formula & space group & method & remark & V/N [A^3/atom] & observed \\
\hline
monoclinic PdSiS3 & No. 12 & LDA & - & 19 & - \\
tetragonal BaSr3Zn2 & No. 99 & r2SCAN & - & 39 & - \\
tetragonal CdZnSi2As4 & No. 82 & LDA & - & 22 & - \\
Bi3As5Te6 & Pm & MACE-MPA-0 (machine-learned potential) & - & 31 & - \\
tetragonal Cd2ZnSeTe2 & No. 119 & r2SCAN & - & 31 & - \\
orthorhombic SrAuGa2Sn & No. 44 & r2SCAN & - & 23 & - \\
CsGaO2 & C2/m & HSE06 & - & 15 & - \\
cubic TiIr2 & No. 227 & r2SCAN & - & 16 & - \\
trigonal SrCa5Zn4Ga2 & No. 156 & MACE-MPA-0 (machine-learned potential) & - & 26 & - \\
monoclinic Fe8Ni2In3Ga & No. 6 & PET-OMat-S (machine-learned potential) & - & 14 & - \\
monoclinic Au4Ag7Sb & No. 12 & r2SCAN & - & 18 & - \\
tetragonal ZrAg5 & No. 123 & PET-MAD-S 1.6 (machine-learned potential) & - & 18 & - \\
tetragonal Ti2Co8CuNi & No. 115 & r2SCAN & doubtful & 12 & - \\
NiIrCu12 & P-1 & PBEsol & - & 11 & - \\
monoclinic Si5Ge3Sn2 & No. 8 & r2SCAN & - & 23 & - \\
triclinic K2H2SSe & No. 2 & r2SCAN & - & 24 & - \\
tetragonal nickel germanide & No. 129 & r2SCAN+rVV10 & - & 13 & NiGe (Pnma): volume = 13.40 Å³/atom (diffraction) \\
orthorhombic CdHg3S2TeSe & No. 44 & r2SCAN & - & 29 & - \\
tetragonal MoIr4Rh2Ga & No. 123 & PBEsol & - & 14 & - \\
tetragonal Ti3NiAgAl & No. 139 & EAM (force field) & - & 17 & - \\
orthorhombic Rb2Tl3AgO2S & No. 25 & MACE-MPA-0 (machine-learned potential) & - & 31 & - \\
orthorhombic VMoSi4 & No. 67 & HSE06 & - & 13 & - \\
tetragonal AgAuIn4 & No. 97 & HSE06 & - & 22 & - \\
tetragonal Ti2Pt2InBi & No. 122 & PBEsol & - & 20 & - \\
Zr6TeSe5 & P-62m & r2SCAN & - & 21 & - \\
Ag2HgGeSSe3 & Cm & r2SCAN & - & 26 & - \\
PdSi3P2 & P1 & HISS & - & 17 & - \\
orthorhombic In8GaBi2 & No. 71 & PBEsol & - & 27 & - \\
monoclinic MgY2Zn4 & No. 12 & PET-MAD-S 1.6 (machine-learned potential) & - & 20 & - \\
monoclinic Mg2Zn8Se2Te5S3 & No. 6 & PBEsol & - & 25 & - \\
monoclinic Ba4Ca3MgGe4 & No. 6 & PBEsol & - & 31 & - \\
Cd5S2Se3 & R3m & HSE06 & - & 28 & - \\